Task: estimate the HISS result for a slab cut parallel to the (100) plane of barium strontium sulfide (Ba₂SrS₃) (film thickness ~11 Å, {110}-oriented with respect to the parent cubic axes).
Answer: calculated smallest direct gap 3.009 eV

Q: What does HSE12s give for Mo₂Se₃Te (space group P2/m, monoclinic)?
A: The calculated smallest direct gap is 1.408 eV.
Experiment gives Mo2Se3Te (alloy, P63/mmc) an optical gap of 1.42 eV (1 layer, photoluminescence peak).